First-principles data

* potassium aluminum sulfide (K₅AlS₄) [I222, no. 23]: HSE calculated E_g (direct) 3.49 eV
* ErSeI [Pmmn, no. 59]: HSE (remark: 4f levels left out) calculated E_g (direct) 2.94 eV
* InGeI₃ [Pna2₁, no. 33]: HSE calculated E_g (direct) 2.15 eV
* HfSi₂PoO₈ [I4̄, no. 82]: HSE calculated E_g (direct) 5.64 eV
* zavaritskite (BiOF) [P4/nmm]: optB86b-vdW calculated E_g (direct) 3.23 eV; vs expt.: band gap 3.6 eV (matlockite (PbFCl) type)
* cesium zinc scandium telluride (CsZnScTe₃) [Cmcm, no. 63]: HSE calculated E_g (direct) 1.73 eV
* cristobalite-type BAsO₄: HSE calculated E_g (direct) 7.28 eV
* TlAsO₃ [Pbcm, no. 57]: HSE calculated E_g (direct) 3.78 eV
* Be₃Sb₂O₆ [I4̄3m, no. 217]: r²SCAN calculated E_g (direct) 4.23 eV
* Hg₂Br₂ClF [Cm, no. 8]: HSE calculated E_g (direct) 3.08 eV
* scandium aluminum oxide (Sc₃AlO₆) [R3̄, no. 148]: PBE0 calculated E_g (direct) 7.12 eV, density 3.91 g/cm3
* AgBiI4 [P2/m]: HSE calculated E_g (direct) 1.89 eV; vs expt.: AgBiI4 (alloy, Fd-3m): smallest direct gap 1.8 eV (film, UV-vis absorption)